DFT results

VNbW₂O₈ (space group Cmm2) by PBE => average volume per atom 11.2 Å3/atom
zinc oxide (space group F4̄3m) by PBEsol+D3(BJ) => average volume per atom 11.5 Å3/atom; vs experiment: ZnO (P63mc): volume 11.90 Å³/atom (293 K, diffraction)
CoAuTl2Al2 (space group R-3m) by PBE => average volume per atom 21.7 Å3/atom
AlTi₃N₄ (space group P4̄3m) by PBEsol => average volume per atom 11.5 Å3/atom
LiAuTe₄ (space group P2/c) by PET-OMat-S+D3(BJ) (machine-learned potential) => average volume per atom 27.0 Å3/atom
NbTaO₅ (space group P2/m) by PBE => average volume per atom 17.4 Å3/atom
β-hafnium nitride iodide by SevenNet-0+D3(BJ) (machine-learned potential) => average volume per atom 20.2 Å3/atom
BiSbTe₃ (space group P2₁/m) by PBE+D3(BJ) => average volume per atom 32.6 Å3/atom
Mo₆W (space group C2/m) by PET-OMAD-S (machine-learned potential) => average volume per atom 15.4 Å3/atom
B6N3As2P (space group P31m) by PBE => average volume per atom 9.5 Å3/atom
ordered Hg₀.₁₂₅Zn₀.₈₇₅Se₀.₅S₀.₅ (space group Pm) by Stillinger-Weber (force field) => average volume per atom 22.1 Å3/atom
NbBiCs₄Br₁₂ (space group R3̄m) by r2SCAN => average volume per atom 37.9 Å3/atom
VMoH (space group Cm) by AM05 => average volume per atom 10.3 Å3/atom
In2AlGaN4 (space group Pm) by MACE-MPA-0+D3(BJ) (machine-learned potential) => average volume per atom 13.1 Å3/atom
ordered Al₀.₂₅Ga₀.₇₅P₀.₇₅As₀.₂₅ (space group Amm2) by PBEsol => average volume per atom 20.9 Å3/atom
BaAl2B2O7 (space group R32) by r2SCAN => average volume per atom 14.9 Å3/atom
SiGeO4 (space group I41md) by TPSS => average volume per atom 8.8 Å3/atom
Nb₂Ta₂HfC₅ (space group Imm2) by r2SCAN => average volume per atom 11.4 Å3/atom
MgIn2TiN4 (space group P-6m2) by PBEsol => average volume per atom 13.2 Å3/atom
graphite (carbon) (space group P6₃/mmc) by rev-vdW-DF2 => average volume per atom 8.7 Å3/atom; vs experiment: volume 8.82 Å³/atom (diffraction)
AlGa₃In₂P₆ (space group C2) by GFN1-xTB (tight binding) => average volume per atom 23.2 Å3/atom
ZnHg3S4 (space group P-43m) by PBE+D3 => average volume per atom 24.1 Å3/atom
Na2Li2InVO6 (space group Cm) by PET-OMAD-S+D3(BJ) (machine-learned potential) => average volume per atom 13.8 Å3/atom
Y2C electride (space group R-3m) by r2SCAN => average volume per atom 23.2 Å3/atom; vs experiment: volume 22.71 Å³/atom (diffraction)